Q: What does DFT (r2SCAN) give for LiAl3O4(OH)2 (R3m)?
A: The ε_inf is 2.89, the frequency of the softest optical mode at the Brillouin-zone center is 61 1/cm, the maximum zone-center phonon frequency with LO-TO splitting is 2113 1/cm and the mean infrared-active phonon frequency is 221 1/cm.

Task: estimate the r²SCAN+D4 result for intermetallic HfCu (P4/nmm, No. 129).
Answer: bulk elastic modulus 138 GPa

Task: estimate the DFT (r2SCAN) result for cubic perovskite lithium barium fluoride.
Answer: shear modulus G 49 GPa and Young's modulus E 122 GPa
As measured, LiBaF3 (Pm-3m) has a shear modulus of 45.9 GPa (Voigt average of measured elastic constants).

Q: What does DFT (r2SCAN) give for Al2ZnCu12GeS16 (I-42m, No. 121)?
A: The net magnetic moment μ is 0.00 μB per atom.

Q: What does r²SCAN+D4 give for the (21-31) surface of titanium monoselenide (TiSe) (P-6m2, No. 187)?
A: The surface energy γ is 1.25 J m-2.

Task: estimate the r²SCAN+rVV10 result for the (01-12) surface of Sr4Ga8Ge15 (R3) (remark: perhaps lowered by a distortion).
Answer: surface energy γ 0.96 J m-2

Task: estimate the hybrid DFT (HSE06) result for MnGeN2 (I-42d).
Answer: calculated minimum direct band gap 3.15 eV and calculated band gap in the presence of spin-orbit coupling 2.66 eV
Experimentally, MnGeN2 (Pna21) has a band gap of 2.5 eV (powder, diffuse reflectance).

Q: What does DFT (r2SCAN) give for SnGe2O6 (P321)?
A: The ρ is 6.60 g/cc, the E_compound − E_competing phases is 17 meV per atom and the cohesive energy is 4.94 eV/atom.